{"compound": "magnesium zinc sulfide (Mg6ZnS7)", "space_group": "R-3m", "method": "HSE06+D3(BJ)", "calculated width of the largest electronic gap close to EF [eV]": 2.932, "calculated energy gap between occupied and unoccupied states [eV]": 2.932}
{"compound": "PbFe2ZrO6", "space_group": "R3", "system": "Ba substituting for Pb, 1 in 4", "method": "PBE", "calculated width of the largest electronic gap close to EF [eV]": 0.853, "calculated energy gap between occupied and unoccupied states [eV]": 0.853}
{"compound": "wurtzite carborundum", "system": "Ge_C defect, substituted fraction x = 1/18", "method": "PBEsol", "calculated width of the largest electronic gap close to EF [eV]": 1.508, "calculated energy gap between occupied and unoccupied states [eV]": 1.508, "observed": "undoped SiC (2H, P63mc): band gap = 3.2 eV"}
{"compound": "MnCr2S4", "space_group": "Fd-3m", "system": "neutral Cr vacancy, 28-atom cell", "method": "SCAN", "calculated width of the largest electronic gap close to EF [eV]": 0.603, "calculated energy gap between occupied and unoccupied states [eV]": 0.000}
{"compound": "cristobalite-like boron orthophosphate", "method": "HSE06", "calculated width of the largest electronic gap close to EF [eV]": 9.546, "calculated energy gap between occupied and unoccupied states [eV]": 9.546}
{"compound": "Al2TeSe", "space_group": "R3m", "system": "neutral Li interstitial, 28-atom cell", "method": "HSE06", "calculated width of the largest electronic gap close to EF [eV]": 1.381, "calculated energy gap between occupied and unoccupied states [eV]": 0.000, "maximum local spin moment [μB]": 0.018}
{"compound": "Ge5SiN8", "space_group": "R-3m", "method": "PBEsol", "calculated width of the largest electronic gap close to EF [eV]": 2.114, "calculated energy gap between occupied and unoccupied states [eV]": 2.114}
{"compound": "gahnite (zinc aluminate)", "system": "neutral V_O defect, 28 atoms per supercell", "method": "PBEsol", "calculated width of the largest electronic gap close to EF [eV]": 2.503, "calculated energy gap between occupied and unoccupied states [eV]": 2.503}
{"compound": "manganese bismuth telluride (MnBi2Te4)", "system": "Sn_Bi defect in a sheet, 25% Sn substitution", "method": "HSE06", "calculated width of the largest electronic gap close to EF [eV]": 0.481, "calculated energy gap between occupied and unoccupied states [eV]": 0.000, "total magnetic moment per cell [μB]": 9.037, "maximum local spin moment [μB]": 4.478}
{"compound": "Zn5S4Se", "space_group": "Cm", "method": "HSE06@PBE", "calculated width of the largest electronic gap close to EF [eV]": 2.743, "calculated energy gap between occupied and unoccupied states [eV]": 2.743}
{"compound": "magnesium zinc selenide (MgZnSe2)", "space_group": "P3m1", "system": "I_Se defect (site 2 of 6), substituted fraction x = 1/18", "method": "PBE+D3(BJ)", "calculated width of the largest electronic gap close to EF [eV]": 1.192, "calculated energy gap between occupied and unoccupied states [eV]": 0.000}
{"compound": "tungsten molybdenum selenide (WMoSe4)", "space_group": "P-6m2", "method": "mBJ", "calculated width of the largest electronic gap close to EF [eV]": 0.945, "calculated energy gap between occupied and unoccupied states [eV]": 0.945, "observed": "Mo0.5W0.5Se2 (monolayer, P63/mmc): optical gap = 1.57 eV (monolayer, 300 K, photoluminescence)"}
{"compound": "magnesium cadmium oxide (Mg5Cd2O7)", "space_group": "C2/m", "system": "neutral V_O defect (site 4 of 4), 42 atoms per supercell", "method": "PBE+D3(BJ)", "calculated width of the largest electronic gap close to EF [eV]": 2.083, "calculated energy gap between occupied and unoccupied states [eV]": 2.083}
{"compound": "palladium diarsenide", "space_group": "C2/c", "method": "HSE06", "calculated width of the largest electronic gap close to EF [eV]": 1.008, "calculated energy gap between occupied and unoccupied states [eV]": 1.008}
{"compound": "Al2GeSiO7", "space_group": "Cm", "system": "F_O defect (site 5 of 5), 14.3% F substitution", "method": "BLYP", "calculated width of the largest electronic gap close to EF [eV]": 3.557, "calculated energy gap between occupied and unoccupied states [eV]": 0.302}
{"compound": "Ga2SeS", "space_group": "P-6m2", "system": "Cl substituting for S, 1 in 8", "method": "PBE0", "calculated width of the largest electronic gap close to EF [eV]": 0.673, "calculated energy gap between occupied and unoccupied states [eV]": 0.000}
{"compound": "indium gallium nitride (InGa3N4)", "space_group": "Pm", "method": "r²SCAN", "calculated width of the largest electronic gap close to EF [eV]": 1.368, "calculated energy gap between occupied and unoccupied states [eV]": 1.368, "observed": "InGa3N4 (alloy, P63mc): band gap = 2.55 eV (film, 105 nm, 295 K, optical transmission)"}
{"compound": "M'-yttrium orthotantalate", "space_group": "P2/c", "system": "Zr_Ta defect, substituted fraction x = 1/4", "method": "PBE", "calculated width of the largest electronic gap close to EF [eV]": 4.128, "calculated energy gap between occupied and unoccupied states [eV]": 0.000, "observed": "YTaO4 (P2/c): optical gap = 5.1 eV (at an unstated temperature, from absorption and luminescence, on a powder)"}
{"compound": "Hf2S3Se", "space_group": "P3m1", "system": "-1.5% biaxial strain in the (0001) plane", "method": "r2SCAN+rVV10", "calculated width of the largest electronic gap close to EF [eV]": 0.559, "calculated energy gap between occupied and unoccupied states [eV]": 0.559}
{"compound": "magnesium cadmium mercury telluride (Mg2CdHgTe4)", "space_group": "P1", "system": "neutral V_Te defect (next to 2 Cd and 2 Mg), 32 atoms per supercell", "method": "HSE06@PBE", "calculated width of the largest electronic gap close to EF [eV]": 2.038, "calculated energy gap between occupied and unoccupied states [eV]": 2.038}
{"compound": "magnesium zinc oxide (MgZn2O3)", "space_group": "P21", "method": "HSE06@PBE", "calculated width of the largest electronic gap close to EF [eV]": 3.099, "calculated energy gap between occupied and unoccupied states [eV]": 3.099, "observed": "MgZn2O3 (alloy, P63mc): band gap = 3.99 eV (film, optical transmission)"}
{"compound": "WMoS2Te2", "space_group": "P3m1", "method": "HSEsol", "calculated width of the largest electronic gap close to EF [eV]": 0.836, "calculated energy gap between occupied and unoccupied states [eV]": 0.836}
{"compound": "PtSn2S3Se3", "space_group": "Cm", "method": "rev-vdW-DF2", "calculated width of the largest electronic gap close to EF [eV]": 0.890, "calculated energy gap between occupied and unoccupied states [eV]": 0.890}
{"compound": "aluminium oxide", "space_group": "R-3", "system": "Si_Al defect (site 2 of 3), substituted fraction x = 1/16", "method": "PBEsol", "calculated width of the largest electronic gap close to EF [eV]": 4.378, "calculated energy gap between occupied and unoccupied states [eV]": 0.000, "observed": "undoped Al2O3 (phase not stated): band gap = 8.7 eV"}